Calculated properties

## ScTi5N6 (C2/m, No. 12), at a pressure of 4 GPa
mTASK results
density of states within about 0.4 eV of the Fermi energy: 0.334 states/eV per atom

## Sr2Mg2SiGe (P21/m)
r²SCAN results
average volume per atom: 26.0 Å^3/atom

## ε-indium(II) selenide, [11-20] axis strained by +3.6%, remaining dimensions unchanged
r²SCAN+D3(BJ) results
calculated direct gap Eg,dir: 0.540 eV
experiment: unstrained InSe (P-6m2): band gap 1.31 eV (4 K, near-band-edge photoluminescence peak)

## Sr2PtZn3Ga4 (P-4m2, No. 115)
MS-B86bl results
average volume per atom: 20.4 Å^3/atom

## Bi2GeO5 (Cmc21, No. 36), biaxial ε∥ = -1%, (100) plane
r²SCAN results
cell length a: 15.85 Å
b-axis length: 5.466 Å
c-axis length: 5.346 Å
theoretical density: 8.182 g/cm^3
average nearest-neighbor distance: 1.964 Å
minimum distance from O to its nearest neighbors: 1.734 Å
experiment: Bi2GeO5 (Cmc21): a = 15.667, b = 5.493, c = 5.376 Å (diffraction, on the paper's own axes)

## AlB4N5 (I-4, No. 82)
HSE results
heat of formation: -1.20 eV atom⁻¹

## TlUF6 (R-3, No. 148)
SevenNet-0 (machine-learned potential) results
compression modulus: 14 GPa

## Mg2Hf7O16 (R-3, No. 148)
r²SCAN results
conduction-band effective mass: 0.83 mₑ

## Ruddlesden-Popper distrontium titanate (I4/mmm, No. 139)
GGA-PBEsol results
average volume per atom: 13.4 Å^3/atom
experiment: volume 13.58 Å³/atom (diffraction)

## NaRuBiSbO6 (R3, No. 146), biaxial ε∥ = +2.4%, (0001) plane
r²SCAN results
remark: doubtful
strain energy Es: 11.56 meV atom⁻¹

## TiCu2Al4 (R-3m, No. 166)
TM results
density of states within about 0.2 eV of the Fermi energy: 0.329 states/eV per atom

## PbGe3 (R3m, No. 160)
GGA-PBEsol results
average volume per atom: 27.1 Å^3/atom

## PtPd3Ge2 (P-6m2, No. 187)
N12 results
average volume per atom: 14.8 Å^3/atom

## TlCu2BiCl6 (R-3, No. 148)
r²SCAN results
remark: doubtful
hole conductivity effective mass (directional harmonic mean): 3.716 mₑ

## ordered Bi2Se1.5Te1.5 (R3m, No. 160), +1.6% uniaxial strain parallel to [11-20]
BEEF-vdW results
calculated direct gap Eg,dir: 0.378 eV

## Sn3As4 (P-43m, No. 215), at a pressure of 2 GPa
PBEsol+D3 results
average volume per atom: 25.4 Å^3/atom

## Al4CO4 (aluminium tetraoxycarbide) (Cmc21, No. 36), biaxial ε∥ = -1%, (001) plane
r²SCAN results
calculated direct gap Eg,dir: 4.549 eV

## Sr4SeTe3 (Cmmm), -2.4% uniaxial strain along [100]
r²SCAN results
remark: doubtful
conduction-band effective mass: 0.36 mₑ

## Hf4MnPd3 (P4/mmm, No. 123)
PET-OMat-S (machine-learned potential) results
compression modulus: 146 GPa

## Sc2AsTe (R-3m, No. 166)
CHGNet 0.3.0 (machine-learned potential) results
average volume per atom: 23.2 Å^3/atom

## FeCo4Ni2 (R3m, No. 160), biaxial ε∥ = -1.5%, (0001) plane
r²SCAN results
calculated band gap Eg: 0.00 eV

## BaCa2Sn (Cmcm, No. 63), biaxial ε∥ = -0.8%, (001) plane
GGA-PBEsol results
average volume per atom: 38.0 Å^3/atom

## RaAg2SiS4 (I222)
mBEEF results
calculated band gap Eg: 1.64 eV

## Co6BSnPb (P42/mmc, No. 131)
PBEsol+DMFT results
maximum dynamically screened moment of a d shell in the paramagnetic state: 0.368 Bohr magnetons
largest instantaneous d-shell magnetic moment: 1.448 Bohr magnetons
mass enhancement m*/m: 1.717

## Na2LiWO3H3 (R3, No. 146)
revTPSS results
calculated direct gap Eg,dir: 3.752 eV

## W3Ti2Si2C7 (R3m, No. 160), at a pressure of 1.5 GPa
BEEF-vdW results
remark: doubtful: the average over energy may be far from the value at the Fermi level itself, and can even change the other way
density of states within about 0.4 eV of the Fermi energy: 0.406 states/eV per atom

## Co2FeNi3 (P4/mmm, No. 123)
r²SCAN results
remark: doubtful: it includes the strain energy of another functional's geometry
heat of formation: -0.04 eV atom⁻¹

## C5H8Te3 (C2/c, No. 15), at a pressure of 2 GPa
DFT-LDA results
hole conductivity effective mass (directional harmonic mean): 0.788 mₑ

## Ga2SbPAs2 (Imm2, No. 44)
HSEsol results
calculated band gap Eg: 0.00 eV

## Cr4AgZnSe8 (F-43m)
DFT-LDA results
calculated band gap Eg: 0.00 eV

## beta-FeB (Pnma)
GGA-PBEsol results
density of states within about 0.2 eV of the Fermi energy: 0.792 states/eV per atom
near-EF spin polarization: -76.70 %
Voigt–Reuss–Hill shear modulus: 146.1 GPa
Hill Young's modulus EH: 380.0 GPa
largest single-site spin moment (m_max): 1.165 Bohr magnetons
polycrystalline Poisson's ratio ν (Hill average): 0.300
experiment: Young's modulus 343 GPa (298 K), ordered moment 1.1 μB (for Fe, 4 K, magnetisation), Poisson's ratio 0.15

## Ga2In2Se3Te3 (P2/m, No. 10)
DFT-LDA results
remark: doubtful: it relaxed to a cell whose proportions differ from the given one's by over 8%
heat of formation: -0.31 eV atom⁻¹